DFT results

rhombohedral SnCdS2 in R3m, no. 160; LDA (VWN); m_h* (harmonic average over directions) 0.403 m₀
cubic silver (Ag) in Fm-3m, no. 225; GGA-PBEsol; mean atomic volume 16.6 A^3/atom; vs experiment: volume 17.06 Å³/atom (diffraction)